[PBEsol] AgCrS2 [#160], biaxially strained by -1% in the (0001) plane: largest local magnetic moment (spin contribution) = 2.579 μ_B, strain energy Es = 1.351 meV atom⁻¹, average in-plane stress (tensile positive) = -1.255 GPa [experimental value: unstrained AgCrS2 (R3m): ordered moment 2.66 μB (for Cr, 1.5 K, neutron powder diffraction)]
[PBE] Mn2SeTe [#10], under uniaxial strain of +3% in the [001] direction, other dimensions fixed: largest local magnetic moment (spin contribution) = 4.100 μ_B, strain energy Es = 5.610 meV atom⁻¹, uniaxial stress σ (positive in tension) = 2.969 GPa
[HSE06] HfMn2O9Sr3 [#99]: largest local magnetic moment (spin contribution) = 2.950 μ_B
[r2SCAN] CrCsF6Rb [#63]: largest local magnetic moment (spin contribution) = 1.960 μ_B
[LDA] LaTiAl2O6 [I-42m]: largest local magnetic moment (spin contribution) = 1.010 μ_B
[PBE+U] CaO14P4V2 [#2]: largest local magnetic moment (spin contribution) = 1.910 μ_B
[r2SCAN] FeGaNa4O5 [#63]: largest local magnetic moment (spin contribution) = 4.020 μ_B
[HSE06] CdCoO2 [#115] (remark: not the ground state): largest local magnetic moment (spin contribution) = 2.667 μ_B
[PBE+U] Cs4F12Mn3Sr [#166]: largest local magnetic moment (spin contribution) = 4.670 μ_B
[PW91] Bi2NiS2Te2, free-standing 2D crystal: largest local magnetic moment (spin contribution) = 1.111 μ_B
[PBE+U] Mn3NaNiO8 [#8]: largest local magnetic moment (spin contribution) = 3.300 μ_B
[HSE06@PBE] cubic Br6K2Re [#225], +2% biaxial strain parallel to (111), zero out-of-plane strain (remark: not the ground state): largest local magnetic moment (spin contribution) = 2.214 μ_B
[PBE+U] La4MgO12V3 [#2]: largest local magnetic moment (spin contribution) = 1.860 μ_B
[r2SCAN] BiFe2LaO6 [#146], antiferromagnetic order between adjacent (0001) planes: largest local magnetic moment (spin contribution) = 3.786 μ_B, total energy with respect to the ferromagnetically initialised solution = -308.2 meV per Fe atom
[r2SCAN] F5Li5NiO [#123]: largest local magnetic moment (spin contribution) = 1.630 μ_B
[rSCAN] Rb2LiOs2O6 [R-3]: largest local magnetic moment (spin contribution) = 0.427 μ_B
[r2SCAN] LiCo2OF3 [R3m]: largest local magnetic moment (spin contribution) = 2.670 μ_B
[PBE+U] Li5VNi4O10 [R-3m]: largest local magnetic moment (spin contribution) = 1.710 μ_B
[LDA] ClCrO, free-standing 2D crystal (remark: doubtful): largest local magnetic moment (spin contribution) = 2.780 μ_B
[SCAN] AgCrSSe [#160], 1.5 GPa: largest local magnetic moment (spin contribution) = 3.014 μ_B
[PBE] Fe2Hf3Si6V [#71]: largest local magnetic moment (spin contribution) = 0.590 μ_B
[LDA+U] CuF2 [Pbca], -0.5% uniaxial strain along [100]: largest local magnetic moment (spin contribution) = 0.775 μ_B, strain energy Es = 0.074 meV atom⁻¹, uniaxial stress σ (positive in tension) = -0.460 GPa [experimental value: CuF2 (P21/c): ordered moment 0.75 μB (for Cu, at 1.9 K, by neutron diffraction, on a powder)]
[PBE+U] Ge2Mn2O8Sr [#1]: largest local magnetic moment (spin contribution) = 3.870 μ_B
[PBE+U] CrCuF8Na4 [#123]: largest local magnetic moment (spin contribution) = 3.580 μ_B
[PBEsol] Bi2CaMn [#119], ε_[100] = +3%, uniaxial: largest local magnetic moment (spin contribution) = 3.641 μ_B, strain energy Es = 4.535 meV atom⁻¹, uniaxial stress σ (positive in tension) = 1.966 GPa [experimental value: Bi2CaMn (P4/nmm): ordered moment 3.73 μB (for Mn, at 10 K, by neutron diffraction, on a powder)]
[vdW-DF-cx] KNaCr2Se4 [C2/m], spins alternating (100) planes: largest local magnetic moment (spin contribution) = 3.226 μ_B, energy difference ΔE relative to the ferromagnetically initialised solution = 0.04 meV per Cr atom
[PBEsol] CaMgMnO4 [#42]: largest local magnetic moment (spin contribution) = 2.480 μ_B
[PBE] Ag2GaTe4V [#82]: largest local magnetic moment (spin contribution) = 1.774 μ_B
[PBEsol] BaLaCo2O6 [P4/mmm], spins alternating (001) planes (remark: doubtful): largest local magnetic moment (spin contribution) = 1.553 μ_B
[PBE+U] Al2BiMnO6 [#146]: largest local magnetic moment (spin contribution) = 4.200 μ_B
[r2SCAN] Bi2FeInO6 [R3]: largest local magnetic moment (spin contribution) = 4.071 μ_B
[r2SCAN+rVV10] CdCl2-type Cl2Ni, biaxially strained by +2% in the (0001) plane: largest local magnetic moment (spin contribution) = 1.573 μ_B, strain energy Es = 5.487 meV atom⁻¹, average in-plane stress (tensile positive) = 2.462 GPa [experimental value: unstrained Cl2Ni (R-3m): ordered moment 2.11 μB (for Ni)]